Task: estimate the DFT-r2SCAN result for CdCN$_2$ (cadmium cyanamide) (space group R-3m) (+0.5% biaxial strain in the (0001) plane).
Answer: static permittivity 11.2

In the lab, BeSe (F-43m) shows a highest zone-centre phonon of 501 cm⁻¹ (film, Raman scattering).
Q: What does r2SCAN+D3(BJ) give for BeSe (beryllium selenide) (space group P4/nmm) (-0.5% uniaxial strain along [100]) (remark: without LO-TO splitting)?
A: The top optical phonon is 622 cm-1.

Q: What does MACE-MPA-0 (machine-learned potential) give for Mg$_2$Cd$_3$S$_4$Te (space group R3m)?
A: The lowest optical phonon at the zone centre (negative if imaginary) is 27.14 cm⁻¹.

Task: estimate the PET-MAD-S 1.6 (machine-learned potential) result for Al2GaInSb4 (space group P3m1, #156).
Answer: elastic constant C44 20.74 GPa, Poisson's ratio (Hill average) 0.273, Vickers hardness (empirical estimate) 3.890 GPa, longitudinal speed of sound in a polycrystal 4.101 km/s, transverse speed of sound in a polycrystal 2.291 km/s and elastic Debye temperature 242.5 K

Q: What does DFT-HSE06 give for HfPdCuIn (space group Imm2)?
A: The volume is 17.0 Å³/atom.

Q: What does DFT-PBEsol give for Pb$_3$SnS$_2$Te$_2$ (space group P3m1) (at 6 GPa)?
A: The density of states within about 0.2 eV of the Fermi level is 0.366 states/eV per atom.

Q: What does optB86b-vdW give for Pd$_5$PtAg$_2$ (space group P2/m)?
A: The volume is 15.4 Å³/atom.

Task: estimate the DFT-HSE06 result for MgCo$_3$Mn$_6$O$_{16}$ (space group P3m1) (remark: not the ground state; doubtful: it includes the strain energy of another functional's geometry).
Answer: energy of mixing from Mg2Mn3O8 and Co2Mn3O8 in the P63mc structure -51.82 meV/atom

Q: What does DFT-HSE06 give for PbGe$_3$Se$_2$Te$_2$ (space group Cm)?
A: The computed band gap is 0.90 eV.

Q: What does PET-MAD-S 1.6 (machine-learned potential) give for NaLi2Tl2Br5 (space group Cm)?
A: The energy of formation is -1.52 eV/atom.

Task: estimate the SCAN result for ZrRhSb (space group F-43m).
Answer: computed band gap 1.38 eV

Q: What does DFT-HSE06 give for Y3AgZn2 (space group P-3m1)?
A: The volume is 23.6 Å³/atom.

Experiment gives unstrained AlP (zincblende, F-43m) a smallest direct gap of 3.63 eV (4 K, optical).
Q: What does DFT-HSE06 give for zinc blende aluminum phosphide (space group F-43m) (+4.5% shear strain between [110] and [001])?
A: The computed smallest direct gap is 3.840 eV.

Q: What does DFT (LDA) give for MgPtSn (space group F-43m)?
A: The elastic constant C44 is 30.71 GPa, the Poisson's ratio (Hill average) is 0.355, the longitudinal speed of sound in a polycrystal is 3.942 km/s, the transverse speed of sound in a polycrystal is 1.869 km/s and the elastic Debye temperature is 229.2 K.

When unstrained CuInTe2 (chalcopyrite, I-42d) is measured, a = 6.179, c = 12.365 Å (298 K) and the density is 6.1 g/cm³.
Q: What does DFT-HSE06 give for chalcopyrite copper indium telluride (-1.5% biaxial strain in the (110) plane)?
A: The lattice constant a is 6.240 Å, the lattice constant c is 12.34 Å, the density is 5.995 g/cm³, the mean distance to the nearest neighbour is 2.639 Å, the shortest distance from Cu to its first shell of neighbours is 2.588 Å and the longest distance from Cu to its first shell of neighbours is 2.599 Å.

Task: estimate the DFT-PBEsol result for K$_5$AuSb$_2$ (space group R-3m).
Answer: mean electron mass 0.20 m_e